First-principles data

CrS₂ [R3m], freestanding sheet, 1L nanosheet by HSE06+D3 => theoretical E_g (direct) 1.503 eV, orientationally averaged effective hole mass (harmonic average) 0.673 m0
Cs₂ThI₆ [P3̄m1] by OFR2 => theoretical E_g (direct) 3.218 eV
Ag₂GeS₃(100) surface [Imm2], t_film = 7.6 Å by BEEF-vdW => theoretical E_g (direct) 1.552 eV [measured: bulk Ag2GeS3 (Cmc21): smallest direct gap 2.13 eV (powder, UV-vis diffuse reflectance)]
SrMgSn(001) surface [Pnma], t_film = 13.1 Å by PBEsol+D3(BJ) (remark: doubtful: the gap is so narrow that the bands may be crossed or inverted) => theoretical E_g (direct) 0.142 eV
K6AsBi [P-6m2] by HISS => theoretical E_g (direct) 0.768 eV
CsRbHOCl(010) surface [Cm], t_film = 8.6 Å by HSE => theoretical E_g (direct) 4.128 eV
HfZr2SiC4 [P3m1], (11-20) surface, 8.6 Å film by LAK => theoretical E_g (direct) 0.809 eV
Ca₂PbSnO₆ [P2₁/c] by HSEsol => theoretical E_g (direct) 2.760 eV
NaGeP [P6₃mc] by HISS => theoretical E_g (direct) 2.269 eV, orientationally averaged effective hole mass (harmonic average) 0.437 m0
Zr2Pt2GaBi [I-42d], (110) surface, 11.2 Å film by HSE (remark: doubtful: the gap is so narrow that the bands may be crossed or inverted) => theoretical E_g (direct) 0.189 eV
orthorhombic GeS [Pnma] by PBE0@PBE (remark: doubtful: the k-mesh, or the interpolation on it, may be too coarse) => theoretical E_g (direct) 2.411 eV [measured: smallest direct gap 1.7 eV (single crystal, 20 K, photoreflectance)]
WSTe [Imm2], freestanding sheet, 1L nanosheet by HISS => theoretical E_g (direct) 1.762 eV, orientationally averaged effective hole mass (harmonic average) 0.366 m0
scheelite-type SrZnF₄(001) surface, t_film = 5.8 Å by HSE => theoretical E_g (direct) 7.263 eV
WMoSTe3 [P21/m], sheet, 2 layers by DFT-LDA => theoretical E_g (direct) 1.117 eV
W₂Mo₃S₂Se₈ [Cm] by r²SCAN+D3(BJ)-ATM => theoretical E_g (direct) 1.590 eV
CuInS₂ [Pnma] by GGA-PBEsol => theoretical E_g (direct) 0.205 eV [measured: CuInS2 (chalcopyrite, I-42d): band gap 1.53 eV (300 K)]
SrMgZn₂F₈(010) surface [Cmmm], t_film = 3.5 Å by r²SCAN => theoretical E_g (direct) 4.389 eV
CsICl₆(112̄0) surface [R3̄m], t_film = 15.0 Å by HSEsol => theoretical E_g (direct) 3.089 eV
Ba₄PbAt₄ [C2/m] by N12-SX => theoretical E_g (direct) 0.776 eV
YFBr₂ [P6₃/mmc], freestanding sheet, 1L nanosheet by HSE12s => theoretical E_g (direct) 5.323 eV
LiCl, (110) slab, thickness t ≈ 12 Å by HSE => theoretical E_g (direct) 5.226 eV
LuScS₂Br₂ [Pmm2], freestanding sheet, 1L nanosheet by rVV10 => theoretical E_g (direct) 2.212 eV
LaAuZnAs₂(112̄0) surface [P3m1], t_film = 8.6 Å by rev-vdW-DF2 => theoretical E_g (direct) 0.635 eV
WMo₂Se₄Te₂ [Cm] by N12-SX => theoretical E_g (direct) 1.814 eV